Calculated properties

According to r2SCAN+rVV10, Sr₄Te₃I₂ (C2/m) has a theoretical Eg of 2.55 eV. According to r²SCAN, La₃YNi₈ (R3m) has an E_f of -0.28 eV/atom. At the r²SCAN level, RbPb₂PuO₆ (R3) shows a me* in the ab plane of 31 mₑ and a me* along c of 27 mₑ. According to r2SCAN with spin–orbit coupling, C₁₆H₁₃IN₂S (P-1) has a SOC-induced valence-band spin splitting of 0.00 meV, a valence-band spin-splitting coefficient α of 0.00 eV Å, a conduction-band spin splitting of 0.00 meV and a CB spin-splitting coefficient α of 0.00 eV Å. At the r²SCAN level, Ac₃Mg₂TaO₉ (P-3m1) shows an Ac 6d orbital occupancy per atom of 1.1, an Ac 6d-band center vs. VBM (occupied states) of -2.65 eV, an Ac 5f orbital occupancy per atom of 0.4, an Ac 5f-band center vs. VBM (occupied states) of -2.20 eV, a Ta 5d orbital occupancy per atom of 2.3 and a Ta 5d-band center vs. VBM (occupied states) of -4.20 eV. According to r2SCAN+rVV10, C₂₄H₁₆N₂ (Cm) has a conduction-band effective mass of 9.90 mₑ. According to r²SCAN, Zr₆FePd₂ (P-62m) has an absorption cross section per unit volume of a small sphere in water from 400 to 700 nm of 14 μm²/μm³ and an absorption cross section per unit volume of a small sphere in water from 700 to 1350 nm of 4.4 μm²/μm³. At the r²SCAN level, Cu₂CoSnS₄ (I-42m) shows a shear modulus G of 32.6 GPa, a Young's modulus of 85.9 GPa, a Poisson ratio of 0.32, a crystallographic density Dx of 4.63 g/cm³, a bulk modulus −V(∂P/∂V) of 77.7 GPa and a Ranganathan–Ostoja-Starzewski anisotropy index of 0.93. Experimentally, Cu2CoSnS4 (I-42m) has a Young's modulus of 58.9 GPa (polycrystal, 97% dense, from ultrasonic speeds of sound), a Poisson's ratio of 0.31 (stannite, ceramic, 300 K, ultrasonic) and a density of 4.577 g/cm³ (tetragonal, calculated from lattice parameters, X-ray). At the r²SCAN level, MgPdGa₄ (Cmcm) shows an average volume of magnesium atoms by Bader partitioning of 6.9 Å³, an average volume of palladium atoms by Bader partitioning of 22.1 Å³ and an average volume of gallium atoms by Bader partitioning of 18.9 Å³. According to r²SCAN, La₇PCl₁₂ (R-3) has a r2SCAN Eg w/o SOC of 0.14 eV. According to r²SCAN, Sr₂Mg₄Sn₃Bi (P-4m2) has a Sn 5s orbital occupancy per atom of 1.7, a tin 5s band centre (filled states only, Fermi level at zero) of -7.39 eV, a Sn 5p orbital occupancy per atom of 4.2, a tin 5p band centre (filled states only, Fermi level at zero) of -2.08 eV, a Bi 6s orbital occupancy per atom of 1.9 and a bismuth 6s band centre (filled states only, Fermi level at zero) of -11.39 eV. According to r²SCAN, La₂Cu₃Ga (Imm2) has a reflectivity (450 nm) of 50 %, a reflectivity (550 nm) of 57 %, a reflectivity (633 nm) of 61 % and a reflectivity (650 nm) of 63 %. According to r2SCAN+U, Gd₂W₂O₇ (I4₁/a) has a magnitude of the spin contribution to the gadolinium magnetic moment in the presence of SOC of 6.83 μ_B, a magnitude of the spin contribution to the tungsten magnetic moment in the presence of SOC of 0.95 μ_B and a net μ_spin (SOC) of 17.87 μB per formula unit. At the r²SCAN level, CuAsO₄ (I-4) shows a cell volume per atom of 12.7 Å3/atom. At the r2SCAN shifted to the HSE06 gap level, SrTaO₂N (Cc) shows a n (E ∥ c, λ = 589 nm) of 2.28, an a-axis refractive index at 589 nm of 2.71 and a refractive index n along [010] at λ = 589 nm of 2.71. According to r2SCAN+rVV10, C₃₅H₃₃NO₄S (P1) has an average net Bader charge per C atom of 0.04 e, an average net Bader charge per H atom of 0.06 e, an average net Bader charge per O atom of -1.29 e, an average net Bader charge per N atom of -1.40 e and an average net Bader charge per S atom of 3.17 e. According to r²SCAN, TiRhZnAl (F-43m) has a Ti 3d orbital occupancy per atom of 3.0, a titanium 3d band centre (filled states only, Fermi level at zero) of -1.98 eV, a Rh 4d orbital occupancy per atom of 8.4, a rhodium 4d band centre (filled states only, Fermi level at zero) of -3.14 eV, a Zn 3d orbital occupancy per atom of 9.9 and a zinc 3d band centre (filled states only, Fermi level at zero) of -7.87 eV. According to r²SCAN, Rb₂KYF₆ (Fm-3m) has an average volume of rubidium atoms by Bader partitioning of 29.6 Å³, an average volume of potassium atoms by Bader partitioning of 17.6 Å³, an average volume of yttrium atoms by Bader partitioning of 12.0 Å³ and an average volume of fluorine atoms by Bader partitioning of 18.8 Å³. At the r2SCAN+U level, Cs₂Np₂O₇ (Pbam) shows a cell volume per atom of 19.3 Å3/atom. According to r²SCAN, LaRu2B6 (Immm) has an average net Bader charge per La atom of 1.59 e, an average net Bader charge per Ru atom of 0.06 e and an average net Bader charge per B atom of -0.28 e. At the r2SCAN shifted to the HSE06 gap level, ScWN₃ (P2₁/m) shows a refractive index (589 nm, 27° from c) of 2.76, a refractive index n along [010] at λ = 589 nm of 2.79 and a refractive index at 589 nm in a direction 45° from the a axis of 3.05. According to r²SCAN, La₃FeSn (Pm-3m) has a Sn 5s orbital occupancy per atom of 1.4, a tin 5s band centre (filled states only, Fermi level at zero) of -6.79 eV, a Sn 5p orbital occupancy per atom of 3.1 and a tin 5p band centre (filled states only, Fermi level at zero) of -1.46 eV. According to r²SCAN, La₂Ir₃AgGa₄ (P-4m2) has a total DOS at the Fermi energy calculated with SOC of 0.74 per eV per atom. At the r²SCAN level, CaGa₂Ge (Pnma) shows an absorption cross section per unit volume of a small sphere in water from 400 to 700 nm of 12 μm²/μm³ and an absorption cross section per unit volume of a small sphere in water from 700 to 1350 nm of 3.0 μm²/μm³.